Computed values

formula  symmetry  case  method  theoretical band-gap energy [eV]  expt.
Sr3SiO5  P-43m  -  M05  5.71  -
CdInSbS  R3m  -  M08-SO  1.05  -
Zr4InO2S  P-6m2  -  HSE06  0.00  -
IrRh7  Fm-3m  -  PBEsol+DMFT  0.00  -
NiAlGa  Amm2  -  PBEsol  0.00  -
CdInGaSe2Te2  C2  -1.2% uniaxial strain along [001]  r²SCAN+SOC  1.25  -
Zr2VSe3Te3  P3m1  -  HSE06  0.00  -
CuInSn  P42/mmc  on the lattice of AuInSn  r²SCAN+D3(BJ)+SOC  0.00  -
MgSc4Zr  P4/mmm  -  HSE06  0.00  -
LaPtAsO6  P312  on the lattice of LaPtSbO6  GW (G0W0@HSE06)  4.56  -
Y2In2AlN5  R-3m  -  r2SCAN  1.87  -
HfPt3S8  P-3m1  +1.5% biaxial strain in the (0001) plane  HSE06+D3(BJ)  0.44  -
ordered AlAs0.2Sb0.8  I-4m2  -  HSE06  1.59  -
YTiNi4Ga2  P-6m2  -  HSE06  0.00  -
double perovskite La2FeCoO6  R-3  -  HSE06  3.08  -
Cs3Ag2Cl2Br3  I4/mmm  -1% uniaxial strain along [110]  r2SCAN  2.73  -
Al2Se5  I4/m  -  PBEsol  1.67  -
half-Heusler ZrIrAs  -  -  AM05  0.54  -
GeSi5C6  P3m1  -  HSE06  2.60  -
LuAuGe  P63mc  +1% uniaxial strain along [1-100]  HSE06  0.00  -
ordered ScSe0.5S0.5  R3m  -  LDA  0.00  -
Bi2S2Se  Immm  -  HSEsol  1.18  -
RuAl2  Fddd  -3% biaxial strain in the (001) plane, other dimensions held  N12-SX  0.64  unstrained RuAl2 (Fddd): band gap 0.3 eV (polycrystal, 95% dense, Arrhenius fit of resistivity above 500 K)
InGa5P6  R3  -  v2-sregTM  1.47  -